DFT results

| Crystal | Symmetry | Case | Method | Remark | Result | expt. |
|---|---|---|---|---|---|---|
| ZrCoGe2 | P4/nmm, tetragonal | - | r2SCAN | - | reflectivity R(λ = 589 nm) 54.09 %; RI at 589 nm 2.896; optical constant k at λ = 589 nm 3.171; RI at 193 nm 1.644; optical constant k at λ = 193 nm 2.340 | - |
| SrAu2Zn2 | P4/nmm | - | PBEsol | - | lowest ω_opt(Γ) (< 0 if imaginary) 23.34 cm-1 | - |
| HfTi2N3 | C2/m, monoclinic | -1% isotropic strain within the (010) plane | SCAN | - | computed band gap 0.00 eV | - |
| Ag2MnSiSe4 | I-4, tetragonal | - | mBEEF | - | computed band gap 1.73 eV | - |
| PbSiGe2 | Amm2, orthorhombic | - | OFR2 | - | mean density of states in a window of roughly ±0.2 eV centred on EF 0.073 states/eV per atom | - |
| PdIn | Pm-3m, cubic | - | r2SCAN | - | unit-cell parameter a 3.267 angstrom; calculated density 10.54 g cm⁻³; ⟨dNN⟩ 2.829 angstrom; minimum distance from Pd to any other atom 2.829 angstrom | a = 3.246 Å (CsCl type) |
| SrZn2Sb2 | P-3m1, trigonal | uniaxial strain ∥ [1-100]: +2.4% | PET-MAD-S 1.6 (machine-learned potential) | - | volume per atom 27.5 Å3/atom | unstrained SrZn2Sb2 (P-3m1): volume = 27.06 Å³/atom (diffraction) |
| CoNi7 | I4/mmm | - | PET-OMat-S (machine-learned potential) | without LO-TO splitting | highest phonon wavenumber at q = 0 (without LO–TO splitting) 285 cm-1 | - |
| Zr2VReGe2 | P-4m2, tetragonal | - | MS-PBEl | - | mean density of states in a window of roughly ±0.2 eV centred on EF 0.712 states/eV per atom | - |
| Cd3GeO4 | P1 | - | PBEsol | - | E_onset (α = 10 μm⁻¹) 2.358 eV; reflectivity R(λ = 589 nm) 21.78 %; RI at 589 nm 2.723; optical constant k at λ = 589 nm 0.251; RI at 193 nm 1.773; optical constant k at λ = 193 nm 0.714 | - |
| A15 V3Si | Pm-3n | -0.75% uniaxial strain along [111] | PET-OMAD-S (machine-learned potential) | - | volume per atom 12.5 Å3/atom | unstrained V3Si (Pm-3n): volume = 13.15 Å³/atom (diffraction) |
| bismuth monotelluride | Fm-3m, cubic | - | PBEsol | doubtful | mean density of states in a window of roughly ±0.2 eV centred on EF 0.790 states/eV per atom | - |
| FeAl | Pm-3m | -2% uniaxial strain along [110] | HISS | doubtful: the cells may be in different spin or electronic states, so their differences needn't come from the stated change | mean density of states in a window of roughly ±0.2 eV centred on EF 0.128 states/eV per atom; spin polarisation of the electronic states near the Fermi level 2.14 %; largest local spin magnetic moment μ_spin 0.949 μB | unstrained FeAl (Pm-3m): ordered moment = 0 μB (for Fe) |
| ordered Sr0.5Ca0.5ZrO3 | P4/mmm, tetragonal | - | GW (G₀W₀@r2SCAN) | - | E_onset (α = 10 μm⁻¹) 6.166 eV; reflectivity R(λ = 589 nm) 10.64 %; RI at 589 nm 1.968; optical constant k at λ = 589 nm 0.000; RI at 193 nm 2.701; optical constant k at λ = 193 nm 0.311 | - |
| VPt4Si5 | P3m1, trigonal | - | PBEsol+DMFT | - | largest long-lived d-shell local moment in the paramagnetic state 0.469 μB; highest instantaneous on-site magnetic moment of the d electrons 1.958 μB; quasiparticle mass enhancement 1.205 | - |
| ordered Cd0.375Hg0.25Zn0.375S | P3m1, trigonal | - | PET-OMat-S (machine-learned potential) | - | formation energy per atom -0.55 eV atom⁻¹ | - |
| Co5PbGe | P4/mmm, tetragonal | - | PBEsol | - | formation energy per atom 0.32 eV atom⁻¹ | - |
| LiZrCoPb | P4_222, tetragonal | - | BEEF-vdW | - | computed band gap 0.00 eV | - |
| PdAu5Ga2Bi2 | P3m1, trigonal | - | PET-OMat-S (machine-learned potential) | doubtful: it relaxed to a cell whose proportions differ from the given one's by over 8% | formation energy per atom -0.09 eV atom⁻¹ | - |
| TaW7 | Cmmm, orthorhombic | - | r2SCAN | - | mean density of states in a window of roughly ±0.2 eV centred on EF 0.362 states/eV per atom; Hill shear modulus 148.7 GPa; Hill Young's modulus EH 383.7 GPa; energy difference ΔE with respect to the Immm phase 0.48 meV/atom; Poisson's ratio νH in the Hill approximation 0.290; polycrystalline P-wave velocity 5.157 km s⁻¹ | - |
| Cs3K3Bi2 | P3m1 | - | PBEsol | - | formation energy per atom -0.39 eV atom⁻¹ | - |
| CaSnAs2O8 | C2/m, monoclinic | - | PBEsol | - | Hill shear modulus 38.22 GPa; Hill Young's modulus EH 94.22 GPa; Poisson's ratio νH in the Hill approximation 0.233; polycrystalline P-wave velocity 4.977 km s⁻¹; shear sound speed (polycrystalline) 2.938 km s⁻¹ | - |
| Ba5BiAsO2 | Cm, monoclinic | - | HSE06 | - | average distance from the As site to its 8 nearest neighbors 3.505 angstrom | - |
| C18H10Cl2O2Te2 | P2_1/c, monoclinic | - | r2SCAN+D3(BJ) | - | electron effective mass m* 3.03 m₀ | - |
| C24H28N2O4 | C2/c | - | r2SCAN+rVV10 | doubtful | harmonic average of the effective mass of holes over crystal directions 4.081 m₀ | - |
| Sc3Fe2Cu | P4/mmm | - | PBEsol | - | volume per atom 15.2 Å3/atom | - |
| Rb2CsNbO4 | Ama2, orthorhombic | - | vdW-DF2 | doubtful: it includes the strain energy of another functional's geometry | formation energy per atom -2.47 eV atom⁻¹ | - |
| NaGaW2O8 | P-3m1, trigonal | - | PBEsol | - | electron effective mass m* 2.05 m₀ | - |
| Mn4Co3Pd | P4/mmm, tetragonal | - | HSE06 | - | net magnetic moment μ 2.46 μB/atom | - |
| moganite (silicon(IV) oxide) | - | strained +4.5% in shear between [010] and [001] | HSE06+BSE | - | binding energy of the first direct exciton 1.103 eV; index of refraction n at a wavelength of 589 nm accounting for electron-hole attraction 1.603 | unstrained SiO2 (amorphous, fused silica): refractive index = 1.484 (at 313.2 nm); unstrained SiO2 (α-quartz, P3121): exciton binding energy = 0.6 eV (single crystal, approximate, absorption edge minus first exciton peak) |
| Sn2Cd3Se2Te3 | C2/m, monoclinic | - | PET-OMAD-S (machine-learned potential) | - | Hill shear modulus 24.43 GPa; Hill Young's modulus EH 63.23 GPa; Poisson's ratio νH in the Hill approximation 0.294; polycrystalline P-wave velocity 3.467 km s⁻¹; shear sound speed (polycrystalline) 1.873 km s⁻¹; Debye temperature derived from elastic moduli 208.5 K | - |
| KTlI2 | R-3m, rhombohedral | - | MS2 | - | volume per atom 44.0 Å3/atom | - |